First-principles data

Compound  Symmetry  Case  Functional  V/N [Å³ per atom]  experiment
YCuOSe  P4/nmm  under 7.5 GPa pressure  r²SCAN  15.2  -
L10 TaIr  -  -  DFT-LDA  15.3  TaIr (Pmma): volume = 15.47 Å³/atom (diffraction)
LiAuSi2  P-6m2  -  DFT-LDA  26.6  -
YZn2Ge  P4/mmm  under biaxial strain of +1.6% in the (001) plane  SCAN+rVV10  18.6  -
KIrS2  R3m  -  SOGGA11-X  20.3  -
BaMgAg2V2O8  P-3  uniaxially strained by +1.5% along [1-100]  HSE  13.8  -
Rb2Li2TeSe  Imma  -  HSE  29.7  -
LuLaC2  R-3m  -  GGA-PBEsol  16.7  -
Mg4CuGa  I422  under biaxial strain of +3% in the (100) plane  optB86b-vdW  19.4  -
osmium(VIII) oxide (OsO4)  I-42m  under 4 GPa pressure  DFT-LDA  12.4  OsO4 (C2) at ambient pressure: volume = 16.43 Å³/atom (diffraction)
HfAuAl  P-6m2  -  GGA-PBEsol  17.7  -
Cs2ZnSi  Cmcm  -  DFT-LDA  34.6  -
In5AlAs6  Pmm2  -  GGA-PBEsol  27.2  -
In3AlAs3Sb  R3m  -  GGA-PBEsol  28.4  -
BaAlNiGe2  F222  -  BEEF-vdW  21.2  -
Ge5Si  I-4m2  +0.8% biaxial strain in the (001) plane  GFN1-xTB (tight binding)  24.1  -